DFT results

At the DFT-LDA level, In3Ga2P5 in R3m (-4.5% biaxial strain in the (0001) plane) shows a V/N of 21.3 Å³ per atom.
At the PBE+U level, CrK3Ge2O7 in C2/c shows a V/N of 18.1 Å³ per atom.
According to non-SCC DFTB (tight binding), high cristobalite (silicon dioxide) (-1.2% [001] uniaxial strain) has a V/N of 16.2 Å³ per atom. As measured, unstrained SiO2 (Fd-3m) has a volume of 15.04 Å³/atom (diffraction).
According to GGA-PBEsol, Sr2ZrTiO6 (strontium zirconium titanium oxide) in P4mm has a V/N of 13.1 Å³ per atom.
At the EAM (force field) level, AlCu in Pmmn (+3.6% biaxial strain in the (010) plane, other dimensions held) (remark: doubtful: it relaxed to a cell whose proportions differ from the given one's by over 8%) shows a lowest zone-center optical phonon frequency (negative if imaginary) of 93.28 cm^-1.
According to GGA-PBEsol, copper(I) aluminate in P63/mmc (using the CuGaO2 cell parameters) has a lowest zone-center optical phonon frequency (negative if imaginary) of 83.74 cm^-1, a mean electronic dielectric constant ε_∞ of 5.435, an orientationally averaged refractive index in the long-wavelength limit of 2.331 and a signed birefringence (n_ε − n_ω) of -0.274. In experiments on unstrained CuAlO2 (R-3m), the electronic permittivity is 3.6 (single crystal, along c, refractive index from interference fringes).
At the HSE06@PBE level, CaMgF4 in P4/mmm shows a computed band gap of 8.34 eV.
According to HSE06 hybrid DFT, orthorhombic barium titanium oxide has a computed E_g^dir of 3.805 eV. In the lab, BaTiO3 (tetragonal, P4mm) shows a smallest direct gap of 3.13 eV (single crystal, 298 K, from k^2 extrapolation, optical absorption edge).
At the PET-OMat-S (machine-learned potential) level, NiPt3Ge2Si2 in Pm (-1.2% [001] uniaxial strain) shows a V/N of 15.3 Å³ per atom.
According to DFT-LDA, Ba4PbSn5O15 (barium lead tin oxide) in P4/mmm (shear strain of +2.25% between the [100] and [001] directions) has an E(ε) − E(0) of 2.019 meV per atom and a shearing stress (τ) of 2.128 GPa.
At the r2SCAN meta-GGA level, TaNb2N3 in P-6m2 (+1.5% biaxial strain in the (0001) plane) shows a lattice strain perpendicular to the (0001) planes of -0.495 %.
At the SevenNet-0 (machine-learned potential) level, CdZn3Te4 (cadmium zinc telluride) in Pm shows a V/N of 31.2 Å³ per atom.
At the GFN1-xTB (tight binding) level, ZB indium(III) arsenide (-3% (001) biaxial strain) shows a V/N of 27.6 Å³ per atom. Experiment gives unstrained InAs (F-43m) a volume of 27.79 Å³/atom (diffraction).
According to PBE+D3(BJ), Ga3InSe2S2 in P3m1 (under an applied pressure of 2 GPa) has a conduction-band effective mass of 0.14 mₑ.
At the GGA-PBE level, zirconium mononitride in P63/mmc (-3% [1-100] uniaxial strain) shows a V/N of 11.9 Å³ per atom. Measurements on unstrained ZrN (Fm-3m) find a volume of 11.99 Å³/atom (diffraction).
According to GGA-PBEsol, VMoN2 (vanadium molybdenum nitride) in P-6m2 has a crystal density of 7.957 g/cm^3, an average nearest-neighbor distance ⟨d_NN⟩ of 2.088 Å, a cell length a of 2.832 Å, a unit-cell edge length c of 5.256 Å and a mean bond length between the V site and its 6 nearest neighbours of 2.078 Å.
According to PET-MAD-S 1.6 (machine-learned potential), ScInN2 (scandium indium nitride) in Pmmm has a bulk modulus K of 199 GPa.
At the GGA-PBEsol level, a sheet of InGaSSe (-1% biaxial strain in its plane) shows a hole effective mass m_h* harmonically averaged over directions of 0.270 mₑ, an E(ε) − E(0) of 1.885 meV per atom and an average in-plane stress (tensile positive) of -0.880 N/m.
At the DFT-LDA level, Ta2NbN3 in R32 shows an elastic modulus C44 of 259.8 GPa, a Voigt-Reuss-Hill Poisson ratio ν_VRH of 0.220, a longitudinal sound velocity v_l (polycrystalline) of 7.361 km s⁻¹, a transverse acoustic velocity v_T in polycrystalline form of 4.410 km s⁻¹ and a Debye temperature from elastic constants of 664.5 K.
At the GGA-PBE level, Cr2WMoN4 (chromium tungsten molybdenum nitride) in Cm (-1.2% (100) biaxial strain) shows a maximum first-shell bond length around tungsten of 2.138 Å and a lattice strain perpendicular to the (100) planes of 0.700 %.
At the r2SCAN meta-GGA level, niobium mononitride in Fm-3m shows a bulk modulus K of 325 GPa. As measured, it has a bulk modulus of 319 GPa (on a polycrystal).
According to optB86b-vdW, Ag2TaNbO6 (silver tantalum niobium oxide) in R3 (+1.5% (0001) biaxial strain) has a computed E_g^dir of 1.924 eV.
At the r2SCAN meta-GGA level, a sheet of HfSnS2Se2 (+1.5% uniaxial strain along a shortest lattice vector) (remark: doubtful) shows an electron affinity (EA) of 6.12 eV.
According to GGA-PBE, Gd2SSe2 in P-6m2 has a formation enthalpy of -1.71 eV per atom.
According to rigid-ion Morse (force field), SnGe3O8 in Cmmm (-3% [001] uniaxial strain) has a V/N of 9.9 Å³ per atom.
According to MACE-MPA-0 (machine-learned potential), rock-salt BaTe in Fm-3m (+1.2% uniaxial strain along [001]) has a V/N of 44.8 Å³ per atom. In the lab, unstrained BaTe (Fm-3m) shows a volume of 42.62 Å³/atom (diffraction).
According to PET-OMat-S+D3(BJ) (machine-learned potential), SnSSe in Cm (-1.6% (001) biaxial strain) has an E(ε) − E(0) of 5.482 meV per atom and an average of the two in-plane principal stresses (tension taken as positive) of -2.372 GPa.
At the GGA-PBE level, La2YLuO6 (lanthanum yttrium lutetium oxide) in P3m1 shows a computed band gap of 4.04 eV.
According to PBE+D3(BJ), Hf2SeTe3 in P3m1 has a formation enthalpy of -0.79 eV per atom.
According to PET-OMat-S (machine-learned potential), cubic potassium calcium trifluoride has a longitudinal sound velocity v_l (polycrystalline) of 5.701 km s⁻¹, a transverse acoustic velocity v_T in polycrystalline form of 3.164 km s⁻¹ and a Debye temperature from elastic constants of 400.5 K.
At the GGA-PBEsol level, VNb4C2N3 in Cm shows a shortest bond length from V to its first coordination sphere of 2.021 Å and a maximum first-shell bond length around vanadium of 2.262 Å.
At the MACE-MPA-0 (machine-learned potential) level, cubic SrTiO3 in Pm-3m (at 3 GPa) shows a Hill shear modulus of 112.9 GPa, a Young's modulus E in the Hill approximation of 281.7 GPa, an elastic modulus C11 of 336.7 GPa, an elastic modulus C12 of 109.9 GPa and an elastic modulus C44 of 112.7 GPa. Experimentally, SrTiO3 (Pm-3m) at ambient pressure has a shear modulus of 115 GPa and a Young's modulus of 285 GPa. Experimentally, SrTiO3 (cubic perovskite, Pm-3m) at ambient pressure has a C12 of 103 GPa (298 K). Experimentally, SrTiO3 (cubic, Pm-3m) at ambient pressure has a C11 of 316 GPa (single crystal, 298 K, adiabatic) and a C44 of 123.6 GPa (single crystal).